Computed values

Task: estimate the r2SCAN+rVV10 result for MgTe in P63/mmc.
Answer: volume 26.0 A^3/atom
Experimentally, MgTe (P63mc) has a volume of 32.42 Å³/atom (diffraction).

Task: estimate the r2SCAN result for Ta2SnC in P63/mmc.
Answer: volume 15.7 A^3/atom

Task: estimate the r2SCAN+rVV10 result for Li4CdZnIn4Se4S6 in P21/m.
Answer: volume 23.8 A^3/atom

Q: What does r2SCAN give for Cu3Mg in R-3m?
A: The volume is 13.8 A^3/atom.

Q: What does r2SCAN+rVV10 give for OsSiTe in P21/c?
A: The volume is 19.4 A^3/atom.

Q: What does r2SCAN give for NdLaS2 in R-3m (no spin)?
A: The volume is 24.6 A^3/atom.

Task: estimate the r2SCAN+rVV10 result for CuGeAsTe in P2/m.
Answer: volume 23.8 A^3/atom

Task: estimate the r2SCAN result for Mo4Co3 in P6/mmm.
Answer: volume 13.4 A^3/atom

Q: What does r2SCAN give for PtNiKGe2 in F222?
A: The volume is 21.6 A^3/atom.

Task: estimate the r2SCAN result for InBO3 in R3.
Answer: volume 10.6 A^3/atom
When InBO3 (R-3c) is measured, the volume is 10.36 Å³/atom (296 K, diffraction).

Q: What does r2SCAN+rVV10 give for C3H10PO3N in P21?
A: The volume is 8.2 A^3/atom.
In the lab, it shows a volume of 8.53 Å³/atom (150 K, diffraction).

Task: estimate the r2SCAN result for Ti15BaC12O6 in P63/mcm.
Answer: volume 11.5 A^3/atom

Task: estimate the r2SCAN+rVV10 result for CdLi3NaGe2TeSe6 in Cc.
Answer: volume 25.9 A^3/atom

Q: What does r2SCAN+rVV10 give for Al3InSb4 in P-4m2?
A: The volume is 30.5 A^3/atom.

Q: What does r2SCAN give for RbGa3O5 in Pna21?
A: The volume is 14.8 A^3/atom.

Q: What does r2SCAN give for AuVO3 in Pbcm?
A: The volume is 16.4 A^3/atom.

Task: estimate the HSE06 result for InScO3 in R-3.
Answer: volume 12.2 A^3/atom

Task: estimate the r2SCAN result for Mg6IrV11O36 in Cm (no spin).
Answer: volume 11.2 A^3/atom

Task: estimate the r2SCAN result for YRbO2 in P63/mmc.
Answer: volume 17.1 A^3/atom

Task: estimate the r2SCAN+rVV10 result for MoTa2BAs in Cmcm.
Answer: volume 14.6 A^3/atom

Q: What does r2SCAN+rVV10 give for NbCuRb2Te4 in Fddd?
A: The volume is 36.1 A^3/atom.

Task: estimate the r2SCAN+rVV10 result for Cr3Sc2O12 in Pbcn.
Answer: volume 15.7 A^3/atom

Task: estimate the r2SCAN+rVV10 result for Li2ZnO2 in P63/mmc.
Answer: volume 9.5 A^3/atom

Task: estimate the r2SCAN result for Zr2KON2 in P3m1.
Answer: volume 13.8 A^3/atom